BEEF-vdW predicts that hexagonal ordered Cs2.5K0.5As in P-6m2 has an average volume per atom of 51 Å^3/atom.
SevenNet-l3i5 (machine-learned potential) predicts that trigonal Ca2SeF2 in P-3m1 has a minimum optical phonon frequency ω_min at the Γ point (imaginary modes negative) of 132.2 cm^-1.
PBEsol gives Ca4Ti3O10 in I4/mmm (on the lattice of Ca4Zr3O10) a calculated band-gap energy of 1.5 eV.
r²SCAN predicts that NbCoSi in Imma has a calculated band-gap energy of 0.0 eV.
PBEsol predicts that trigonal Ga3PAs2 in P-3m1 has a DOS near E_F (about ±0.2 eV) of 0.457 states/eV per atom, an arithmetic mean of the Voigt and Reuss shear moduli of 30.11 GPa, an aggregate Young's modulus Y (VRH) of 81.02 GPa, a single-crystal elastic constant C11 of 129.8 GPa, a single-crystal elastic constant C12 of 61.19 GPa and a single-crystal elastic constant C13 of 71.61 GPa.
r²SCAN predicts that triclinic ordered AgGaS0.5Te1.5 in P1 (P1 chemical order, 58% hetero-pairs) has a ΔH_f of -0.3 eV/atom.
Measurements on Mo3Ge (A15, Pm-3n) at ambient pressure find a band gap of 0 eV (a metal, no gap). LAK gives A15 Mo3Ge in Pm-3n (at 4.5 gigapascals) a calculated band-gap energy of 0.0 eV.
r2SCAN+D3(BJ) gives tetragonal Sr3Ru2O7 (+2% equibiaxial strain in (110), other strain components zero) a DOS near E_F (about ±0.4 eV) of 0.272 states/eV per atom, a spin polarization P close to the Fermi level of -81.16 % and a maximum site-projected spin moment of 1.272 μB.
BEEF-vdW predicts that orthorhombic SrMg2Pt in Cmcm (remark: doubtful: the k-mesh, or the interpolation on it, may be too coarse) has a DOS near E_F (about ±0.2 eV) of 0.583 states/eV per atom.
HSE06 gives KGaBiH in P3m1 a calculated band-gap energy of 0.4 eV.
GW (G₀W₀@r2SCAN) predicts that monoclinic B2SbAs in Cm has a calculated band-gap energy of 1.3 eV.
PBEsol gives CuGaSi2O6 in R3 (-1% biaxial strain in the (0001) plane) (remark: doubtful: two programs disagree under PBEsol) a harmonic average of the effective mass of holes over crystal directions of 4.280 m₀.
r²SCAN predicts that tetragonal Sc5PdGa4 in P4/mmm has a ΔH_f of -0.7 eV/atom.
HSE06 predicts that TaV2MoO6 in R3 (+1.6% biaxial strain in the (0001) plane) (remark: doubtful) has a maximum site-projected spin moment of 2.259 μB.
HSE06+D3 predicts that trigonal Zr2PtS6 in P-31m (biaxial ε_∥ = +1%, (0001) plane) has a relative change in the (0001) interplanar spacing of -0.631 %.
r2SCAN+D3(BJ) gives PS2 in P-3m1 an average volume per atom of 18 Å^3/atom.
PET-OMat-S (machine-learned potential) predicts that monoclinic Ti5WC2 in Pm has a bulk modulus of 145 GPa.
DD-r2SCANH predicts that tetragonal CsRbVF2Br4 in I-4m2 has a net magnetic moment μ of 0.1 Bohr magnetons per atom.
MS0 predicts that Li6PO5I in F-43m (+3% biaxial strain in the (001) plane) has an average electron effective mass of 0.52 m₀.
HSE06+D3 gives tetragonal Bi3S3O2 in I4/mmm (at 4 gigapascals) a calculated minimum direct energy gap of 0.524 eV.
Experimentally, Mn3Ga (cubic D0_3, Fm-3m) has a saturation moment per atom of 0.133 μB (film, 300 K, on V-buffered MgO, possible atomic disorder). BEEF-vdW predicts that cubic Mn3Ga in Fm-3m (remark: not the ground state) has a net magnetic moment μ of 1.0 Bohr magnetons per atom.
MS0 predicts that tetragonal Ta2Ir in I4/mmm has an average volume per atom of 16 Å^3/atom.
revTPSS predicts that monoclinic ZrTa3Si3Ge in Pm has a DOS near E_F (about ±0.2 eV) of 0.531 states/eV per atom.
Experiment gives ZnTe (F-43m) a volume of 28.22 Å³/atom (diffraction). Stillinger-Weber (force field) predicts that tetragonal ZnTe in P4_2/mnm has an average volume per atom of 31 Å^3/atom.
PBEsol predicts that tetragonal TaCu2Al5 in I4/mmm (at 6 gigapascals) has a DOS near E_F (about ±0.2 eV) of 0.366 states/eV per atom, an arithmetic mean of the Voigt and Reuss shear moduli of 55.53 GPa, an aggregate Young's modulus Y (VRH) of 148.8 GPa, a single-crystal elastic constant C11 of 240.2 GPa, a single-crystal elastic constant C12 of 90.81 GPa and a single-crystal elastic constant C13 of 147.6 GPa.
TPSS predicts that WCo3 in Pm-3n (remark: doubtful: it includes the strain energy of another functional's geometry) has a ΔH_f of 0.1 eV/atom.
HSE06+D3(BJ) predicts that BiSbSe4 in C2/m has a calculated band-gap energy of 0.0 eV.
HSE06 gives O3-NaScO2 (under +4.5% shear between [0001] and [1-100]) a calculated minimum direct energy gap of 6.554 eV, a median optical excitation energy of 10.39 eV, a strain energy per atom of 3.925 meV/atom and a shear stress component of 2.429 GPa.
HSE06+D3(BJ) predicts that hexagonal AsS2 in P6_3/mmc (remark: doubtful: it relaxed to a cell whose proportions differ from the given one's by over 8%) has a ΔH_f of 0.3 eV/atom.
HSE06+D3 predicts that triclinic C2ClNO in P-1 has an average volume per atom of 19 Å^3/atom.
Experiment gives C8H6O4S2W (P-1) a = 6.878, b = 7.6, c = 12.318 Å (single crystal, 100 K, single-crystal X-ray diffraction, on the paper's own axes). HSE06+D3 gives C8H6O4S2W in P-1 a cell parameter a of 6.905 Å, a lattice parameter b of 7.662 Å, a unit cell dimension c of 12.28 Å, a density ρ of 2.396 g/cm3, an average nearest-neighbor distance of 1.241 Å and a minimum distance from O to its nearest neighbors of 1.145 Å.
r²SCAN predicts that tetragonal NpCo2Ge2 in I4/mmm (remark: doubtful: the cell isn't fully relaxed) has a net magnetic moment μ of 0.9 Bohr magnetons per atom.